First-principles data

SnSSe (Cm) was studied in HSE06@PBE, where its calculated min. direct gap equals 1.110 eV.

diamond cubic Si (Fd-3m) was studied in PET-OMat-S (machine-learned potential), where its V/N equals 20.4 Å³/atom. As measured, it has a volume of 20.02 Å³/atom (diffraction).

CdHgSTe (P3m1) (+2% biaxial strain in the (0001) plane) was studied in PBEsol, where its a-axis lattice constant equals 4.460 Å, its c equals 7.056 Å, its calculated density equals 6.457 g/cm^3, its mean distance to the closest neighbouring atom equals 2.621 Å, its shortest Te–X distance (X in the first shell) equals 2.779 Å and its longest Te bond length in the first coordination shell equals 2.814 Å.

the tungsten molybdenum sulfide WMoS4 (Pm) ((001) biaxial strain, ε = +0.5%) was studied in r2SCAN, where its calculated min. direct gap equals 1.777 eV. When unstrained Mo0.5W0.5S2 (alloy, P63/mmc) is measured, the smallest direct gap is 1.86 eV (300 K, A exciton transition energy, exciton binding not added).